Simulation summary

PrScO3 (Pnma) | vdW-DF3-opt2 | E_f -3.71 eV per atom
InSb2Se4Br (C2/m, monoclinic) | DFT (PBEsol) | E_f -0.41 eV per atom
rock-salt calcium monosulfide | B3LYP | E_f -2.46 eV per atom; vs expt.: formation enthalpy -2.5 eV/atom (298 K)
δ-tantalum(III) nitride | r2SCAN meta-GGA | E_f -0.95 eV per atom; vs expt.: TaN (phase not stated): formation enthalpy -58.2 kcal/mol (298 K)
CoPS3 (cobalt thiophosphate) (C2/m, monoclinic) | DFT (PBEsol) | E_f -0.31 eV per atom
C15 HfZn2 (Fd-3m) | r2SCAN, corrected for spin-orbit coupling | E_f -0.29 eV per atom
vysotskite (palladium monosulfide) | PET-OMat (a learned potential that was trained on PBE), at its own relaxed structure and not DFT's | E_f -0.37 eV per atom; vs expt.: formation enthalpy -18 kcal/mol (298 K)
La3LuSe6 (Pnnm) | DFT-LDA | E_f -2.01 eV per atom
demicheleite-(I) (bismuth thioiodide) | PBE+D3 | E_f -0.46 eV per atom; vs expt.: formation enthalpy -121.7 kJ/mol, or -0.4204 eV/atom (powder, 298 K, EMF of concentration cells)
rock-salt barium monosulfide | optB88-vdW | E_f -2.31 eV per atom; vs expt.: formation enthalpy -465 kJ/mol (293 K)
TaCl5 (tantalum(V) chloride) (C2/m, monoclinic) | PET-OMat (a learned potential that was trained on PBE), at its own relaxed structure and not DFT's | E_f -1.35 eV per atom; vs expt.: formation enthalpy -858.98 kJ/mol (single crystal, 298.15 K, reaction calorimetry)
Cs3Cu2I5 (Pnma, orthorhombic) | DFT-LDA (remark: it relaxed far from the starting structure) | E_f -1.01 eV per atom
cubic potassium trifluorocobaltate(II) | BEEF-vdW | E_f -2.37 eV per atom
NaAsS2 (P21/c, monoclinic) | r2SCAN0 | E_f -0.73 eV per atom
antifluorite diberyllium carbide | vdW-DF2 | E_f -0.26 eV per atom; vs expt.: formation enthalpy -116.9 kJ/mol, or -0.4039 eV/atom (298 K)
KSb5S8 (Pc) | BLYP (remark: it relaxed far from the starting structure) | E_f -0.41 eV per atom
Tl4Nb2S11 (P-1, triclinic) | BEEF-vdW | E_f -0.60 eV per atom
Lu5Sn3 (P63/mcm) | BEEF-vdW, with its ensemble's spread | E_f -0.60 eV per atom
CuP2 (P21/c) | vdW-DF2 (remark: it relaxed far from the starting structure) | E_f -0.10 eV per atom; vs expt.: formation enthalpy -29 kcal/mol, or -0.419 eV/atom (298 K)
spinel zinc manganese oxide | vdW-DF2 | E_f -1.93 eV per atom; vs expt.: formation enthalpy -1337 kJ/mol, or -1.9796 eV/atom (hetaerolite, 298.15 K)
LaOBr (P4/nmm) | optB86b-vdW | E_f -3.14 eV per atom
Lu5Si3 (P63/mcm) | vdW-DF-cx | E_f -0.74 eV per atom
antifluorite dimagnesium germanide (Fm-3m, cubic) | revPBE | E_f -0.27 eV per atom; vs expt.: formation enthalpy -115.2 kJ/mol (cubic, 298 K)
Sr2YTaO6 (P21/c) | HSEsol | E_f -3.38 eV per atom